First-principles data

formula & space group & case & functional & remark & result & measured \\
\hline
PbFeBa2O6 & Fm-3m & - & r2SCAN & not the ground state & magnetic moment 0.39 μB/atom & - \\
NiAlNa2O4 & P2/m & at 6 GPa & HSE06 & not the ground state & computed band gap 1.44 eV & - \\
D019 Ir3W & P63/mmc & - & r2SCAN & - & volume 14.5 Å³/atom & volume 14.35 Å³/atom (diffraction) \\
Pb2HfSrO6 & P4mm & - & TASK & doubtful & hole mass (harmonic mean over directions) 0.974 m_e & - \\